Simulation summary

Compound  Space group  System  Method  Remark  Result  experimental value
cubic beryllium nickel silicide (Be₄NiSi)  No. 216  substitutional Ge on the Be site, 1-in-16 replacement  PBEsol  -  DOS within ~0.4 eV of EF 0.265 states/eV per atom  -
simple cubic Ge(001)  -  13.5 Å thin film  r2SCAN  -  surface formation energy 0.51 J m⁻²  Ge (Fd-3m): surface energy 1.06 J/m² ({111} implied)
orthorhombic PdGe  -  -  PBE  -  lattice parameter a 5.876 Å; b-axis lattice constant 3.558 Å; cell parameter along the c axis 6.347 Å; mass per unit volume 8.963 g/cm^3; mean distance to the closest neighbouring atom 2.522 Å; shortest interatomic contact 2.522 Å  a = 5.782, b = 3.481, c = 6.259 Å (on the paper's own axes)
tetragonal ordered In₀.₅Ga₀.₅P₀.₅As₀.₅  No. 115  substitutional Pb on the Ga site, ε_biaxial = +1.5%, strain plane (001) in the ordered-cell basis, doping level 1/8  PBEsol  -  computed electronic gap between occupied and empty levels 0.000 eV  -
orthorhombic ordered GaP₀.₅Sb₀.₅(100)  No. 31  8.3 Å thin film  LDA  doubtful: it includes the strain energy of another functional's geometry  surface formation energy 0.61 J m⁻²  -
Al2O3  R3m  -  HSE06@PBE  -  computed smallest valence-to-conduction band gap at the same k-point 6.067 eV  Al2O3 (corundum (alpha), R-3c): optical gap 8.8 eV (300 K, optical spectroscopy)
rutile ZnF₂(110)  No. 136  13.6 Å thin film  TPSS  -  ionization potential (IP) 8.20 eV  -
monoclinic ordered Ta₀.₅Nb₀.₅P  No. 7  -  WC  doubtful: it includes the strain energy of another functional's geometry  ΔH_mix relative to NbP (I41md) and TaP (I41md) -0.349 meV per atom  -
α-As  -  free-standing 2D crystal, layer count 1  MACE-MPA-0+D3(BJ) (machine-learned potential)  -  cleavage energy 0.72 J m⁻²  -
TaVRu2  P4/mmm  -  PBEsol  -  incompressibility 273 GPa  -
face-centered cubic Pt(001)  -  7.9 Å thin film  PBE+SOC  doubtful: it includes the strain energy of another functional's geometry  surface formation energy 1.82 J m⁻²  Pt (Fm-3m): mean surface energy 2.28 J/m² (polycrystal)
hexagonal ordered Ta₀.₅Nb₀.₅N  No. 187  -  PBEsol  -  ΔEf -1.32 eV per atom  -